DFT results

[MACE-MPA-0 (machine-learned potential)] MnP-type PdGe (Pnma): volume = 16.5 Å³/atom; vs experiment: volume 15.75 Å³/atom (diffraction)
[LDA (VWN)] IrRu (No. 123), superlattice, 1/1 stacking: resistivity times mean free path, ρλ (along c) = 4.156 10⁻¹⁶ Ω m²
[rev-vdW-DF2] GST124, atomically thin sheet, untwisted bilayer, Te over a subsurface Te site of the other layer (remark: doubtful): work function = 4.41 eV
[rev-vdW-DF2] Ga2TeSe, atomically thin sheet, bilayer, 0° twist, Te atop Ga (remark: doubtful): electron affinity = 4.88 eV
[rev-vdW-DF2] Nb2ZrHfSe8 (No. 10): volume = 23.0 Å³/atom
[hybrid DFT (HSE06)] ZrSSe, atomically thin sheet, bilayer, 0° twist, Se atop Zr (remark: doubtful): electron affinity = 5.00 eV
[PW91] WMoN2 (No. 164), superlattice, 1/1 stacking: energy of formation = -0.35 eV/atom
[PET-MAD-S 1.6 (machine-learned potential)] Ta2TiHfN4 (No. 25), superlattice, 1/1 stacking: bulk modulus = 257 GPa
[DFT (PBEsol)] GaInNAs (No. 7), superlattice, 2/2 stacking: volume = 18.8 Å³/atom
[SevenNet-0+D3(BJ) (machine-learned potential)] Na2TaNbO6 (Pmm2), 1 + 1 superlattice: volume = 12.6 Å³/atom
[PBE+D3(BJ)] vanadium disulfide, atomically thin sheet, two monolayers stacked with a 180° twist, sulfur over hollow sites: density of states within about 0.2 eV of the Fermi level = 0.411 states/eV per atom, spin polarisation near the Fermi level = -25.19 %, largest spin moment on one atom = 0.788 μB, binding energy of the two layers = 0.579 J/m²
[PBE+D3(BJ)] WNbSe4 (No. 187): calculated band gap = 0.00 eV
[DFT (LDA)] BiSbSeTe2, atomically thin sheet, double layer, interlayer rotation 180°, Te at the Se top site (remark: doubtful): electron affinity = 5.37 eV
[DFT (PBE)] ScTlSeS (P2/m), 1 + 1 superlattice: hole mass (harmonic mean over directions) = 0.269 m_e
[DFT (LDA)] Mo2TeSSe2 (No. 160), superlattice, 1/1 stacking: volume = 20.1 Å³/atom
[DFT (PBEsol)] Nb3Ta3As2P4 (No. 25), superlattice, 2/2 stacking: calculated band gap = 0.00 eV
[DFT (PBE)] Zr2Hf2H7O (No. 35), superlattice, 1/1 stacking: volume = 9.4 Å³/atom
[rev-vdW-DF2] BSb, sheet, two layers, turned 180°, Sb over a hollow (remark: doubtful): binding energy of the two layers = 1.239 J/m²
[DFT (PBEsol)] AlInN2 (No. 8): volume = 12.8 Å³/atom
[PBE+D3] Zn4TeSSe2 (No. 156), superlattice, 1/1 stacking: volume = 23.5 Å³/atom
[rigid-ion Morse (force field)] zinc metasilicate (No. 12) (remark: doubtful: it relaxed to a cell whose proportions differ from the given one's by over 8%): highest zone-centre vibration of the computed cell = 967.4 cm⁻¹
[DFT (PBE)] platinum diarsenide (No. 15): volume = 20.8 Å³/atom; vs experiment: PtAs2 (Pa-3): volume 17.70 Å³/atom (diffraction)
[PET-OMat-S (machine-learned potential)] GaAgSTe (No. 156): energy of formation = -0.14 eV/atom
[DFT (PBEsol)] AgMnO2 (P63/mmc): volume = 11.3 Å³/atom
[MACE-MPA-0 (machine-learned potential)] La2Te2BrCl (P21/c), 2 + 2 superlattice: bulk modulus = 56 GPa
[DFT (PBE)] Mo2ZrHfN4 (No. 187), superlattice, 2/2 stacking: volume = 11.1 Å³/atom
[r2SCAN+rVV10] AlMgIr2Y2 (No. 51), superlattice, 2/2 stacking: density of states within about 0.4 eV of the Fermi level = 0.590 states/eV per atom
[SCAN] Co3Ni3N2 (P321), 1 + 1 superlattice: density of states within about 0.4 eV of the Fermi level = 0.768 states/eV per atom, spin polarisation near the Fermi level = -34.95 %, largest spin moment on one atom = 1.249 μB
[HSEsol] BiSbSe2Te, atomically thin sheet, bilayer, 0° twist, Se atop Te (remark: doubtful): electron affinity = 4.76 eV
[DFT (PBEsol)] Cd3STeSe (No. 25), superlattice, 1/1 stacking: hole mass (harmonic mean over directions) = 0.143 m_e
[DFT (LDA)] WGeSi (Cmcm): energy of formation = -0.21 eV/atom
[PBE+D3] Ga2AsP (No. 115): mean electron mass = 0.06 m_e